How well do first-principles methods describe C6H8CdN6O6 (P21/c)?

Volume. Calculations give 9.91 Å³/atom with r2SCAN+rVV10. In the lab it is 10.56 Å³/atom (298 K, diffraction).